K2NiP2 (Cmcm): calculated and measured properties

Volume. Calculations give 24.4 Å³/atom with r2SCAN meta-GGA, 24.36 Å³/atom with r2SCANh, 23.82 Å³/atom with r2SCAN+rVV10, 24.78 Å³/atom with HSE06 hybrid DFT and 25.15 Å³/atom with DFT (PBE). In the lab it is 24.76 Å³/atom (diffraction).